First-principles data

Calculations on MgZr11Si8 [P4/m] with PET-OMat-S (machine-learned potential) yield a lowest Γ-point phonon frequency excluding acoustic modes (imaginary reported as negative) of 107.6 cm⁻¹.
Calculations on ordered Ge0.375Si0.625 [Cmm2] (+1.6% strain applied along the [010] axis) with Tersoff (force field) yield a V/N of 21 A^3/atom.
Calculations on SnSiO4 [C2] with PBEsol yield an electron effective mass of 0.66 m_0.
With HSE06, we obtain for ordered Cd0.5Hg0.5S0.5Te0.5 [P3m1] ((0001) in-plane biaxial strain of +0.8%) a calculated VBM–CBM gap of 0.0 eV.
With PBE, we obtain for CaCoOS [Pmmm] a formation enthalpy of -1.2 eV atom⁻¹.
Calculations on LaYAl2O6 [I-42m] ((001) in-plane biaxial strain of +1.6%) with PBEsol yield a V/N of 11 A^3/atom.
With LDA, we obtain for FeCoNi2 [Pmm2] a magnetic moment per atom of 1.4 μB per atom.
Calculations on Ba2CoWS6 [Fm-3m] (at 8 GPa) with AM05 yield a V/N of 19 A^3/atom.
Experiment gives YbBi2O4Cl (P4/mmm) a = 3.827, c = 8.856 Å. With PBE, we obtain for YbBi2O4Cl [P4/mmm] a crystal density of 8.308 g cm⁻³, a mean nearest-neighbour (NN) spacing of 2.392 Å, an a-axis lattice constant of 3.899 Å, a c of 9.076 Å and a mean Yb-site bond distance (CN = 8) of 2.398 Å.
Calculations on YAgO2 [P63/mmc] with r²SCAN yield a static k value of 10.
In the lab, BaZr0.5Sn0.5O3 (alloy, Pm-3m) shows a band gap of 4.2 eV (UV-vis diffuse reflectance at room temperature). With PBEsol, we obtain for Ba2ZrSnO6 [P4/mmm] a calculated direct band gap of 3.576 eV.
When unstrained RbLaS2 (R-3m) is measured, the volume is 30.54 Å³/atom (293 K, diffraction). With PBEsol, we obtain for RbLaS2 [R-3m] ((10-10) in-plane biaxial strain of -2.4%) a V/N of 29 A^3/atom.